[linear response in PBEsol] hexagonal Bi2CuZr6 (space group P-62m): electron-phonon coupling constant λ = 0.37
[linear response in PBEsol] rock-salt CHf: electron-phonon coupling constant λ = 0.18
[linear response in PBEsol] cubic HRh3Ta (space group Pm-3m): electron-phonon coupling constant λ = 0.31
[linear response in PBEsol] hexagonal BRe3Si2Ta3 (space group P-62m): electron-phonon coupling constant λ = 0.60
[linear response in PBEsol] AcAu (space group Pm-3m): electron-phonon coupling constant λ = 0.62
[linear response in PBEsol] orthorhombic CaCoGe2 (space group Cmcm): electron-phonon coupling constant λ = 0.65
[linear response in PBEsol] trigonal CSc2Tl2 (space group P-3m1): electron-phonon coupling constant λ = 0.29
[linear response in r²SCAN] orthorhombic BeCuPt (space group Cmcm): electron-phonon coupling constant λ = 0.32
[linear response in PBEsol] cubic Al3Ir (space group Pm-3n): electron-phonon coupling constant λ = 0.18
[linear response in r²SCAN] rhombohedral LaS2Sc (space group R-3m): electron-phonon coupling constant λ = 0.42
[linear response in PBEsol] LaBi (space group Fm-3m): electron-phonon coupling constant λ = 0.08
[linear response in PBEsol] hexagonal CeInRh (space group P-62m): electron-phonon coupling constant λ = 0.34
[linear response in PBEsol] hexagonal AlCaSi (space group P63/mmc): electron-phonon coupling constant λ = 0.69
[linear response in PBEsol] rhombohedral Ge2LiP2 (space group R-3m): electron-phonon coupling constant λ = 0.57
[linear response in PBEsol] tetragonal CuNbZn2Zr2 (space group P4/mmm): electron-phonon coupling constant λ = 0.62
[linear response in PBEsol] CsCl-type AuMg: electron-phonon coupling constant λ = 0.37
[linear response in PBEsol] fluorite-type Al2Cu: electron-phonon coupling constant λ = 0.26
[linear response in PBEsol] monoclinic Ba2GaIn3 (space group Cm): electron-phonon coupling constant λ = 0.21
[linear response in PBEsol] Heusler AlRu2Ti (space group Fm-3m): electron-phonon coupling constant λ = 0.49
[linear response in PBEsol] cubic LiP4Zr3 (space group Pm-3m): electron-phonon coupling constant λ = 0.42
[linear response in PBEsol] cubic CuLi3 (space group Pm-3m): electron-phonon coupling constant λ = 0.42
[linear response in PBEsol] trigonal C6PSr2 (space group P-3m1): electron-phonon coupling constant λ = 0.29
[linear response in PBEsol] cubic ReTc2Ti (space group Fm-3m): electron-phonon coupling constant λ = 0.84
[linear response in PBEsol] hexagonal BeCaSi (space group P63/mmc): electron-phonon coupling constant λ = 0.22
[linear response in PBEsol] orthorhombic AcGe2Ru2Tc2 (space group Cmmm): electron-phonon coupling constant λ = 0.18
[linear response in PBEsol] cubic Cd4Ir (space group Im-3m): electron-phonon coupling constant λ = 0.52
[linear response in PBEsol] tetragonal Cd6In5 (space group P4/mmm): electron-phonon coupling constant λ = 0.83
[linear response in r²SCAN] rock-salt TaC (space group Fm-3m): electron-phonon coupling constant λ = 0.96 [expt.: electron–phonon coupling constant = 0.65 (rock salt, powder, by McMillan's formula, specific heat and Tc with McMillan formula)]
[linear response in PBEsol] CHf2Tl MAX phase: electron-phonon coupling constant λ = 0.16
[linear response in PBEsol] cubic Ca2Pd (space group Fm-3m): electron-phonon coupling constant λ = 0.12
[linear response in PBEsol] shandite-type Pb2Pd3Se2: electron-phonon coupling constant λ = 0.69
[linear response in PBEsol] orthorhombic AgAuRa2 (space group Amm2): electron-phonon coupling constant λ = 0.30